orthorhombic Sr2BN2F (space group #62) by vdW-DF2 → computed widest gap near the Fermi level 2.547 eV, computed gap between filled and empty levels 2.547 eV
orthorhombic ordered In0.5Al0.5As0.75Sb0.25 (space group #25), phosphorus substituting for arsenic (site 3 of 3), sublattice concentration 1/12 by HSE06 → computed widest gap near the Fermi level 1.052 eV, computed gap between filled and empty levels 1.052 eV
monoclinic In4SiS4 (space group #9), oxygen substituting for sulfur (site 3 of 4), sublattice concentration 1/16 by HSE06 → computed widest gap near the Fermi level 0.642 eV, computed gap between filled and empty levels 0.642 eV
orthorhombic Ga6InP2As5 (space group #44) by HSE06 → computed widest gap near the Fermi level 1.373 eV, computed gap between filled and empty levels 1.373 eV
BaZrO3 (space group I4/mcm), Ca substituting for Zr, 25% Ca by HSE12s → computed widest gap near the Fermi level 4.087 eV, computed gap between filled and empty levels 0.000 eV, net spin moment of the cell 2 μB, largest spin moment on one atom 0.520 μB [experimental value: undoped BaZrO3 (cubic perovskite, Pm-3m): band gap 4.8 eV (powder, UV-visible spectroscopy)]
trigonal MnBaS2O8 (space group #150), neutral manganese interstitial, periodic cell with 36 atoms by r2SCAN+rVV10 → computed widest gap near the Fermi level 1.826 eV, computed gap between filled and empty levels 0.264 eV
K2NiF4-type Ca2SiO4 (space group #139), strontium substituting for calcium, sublattice concentration 1/10 by HSE06 → computed widest gap near the Fermi level 6.114 eV, computed gap between filled and empty levels 6.114 eV
triclinic ordered GaP0.2As0.4Sb0.4 (space group #1), neutral phosphorus-on-gallium antisite (site 2 of 5), periodic cell with 30 atoms by r2SCAN → computed widest gap near the Fermi level 0.357 eV, computed gap between filled and empty levels 0.357 eV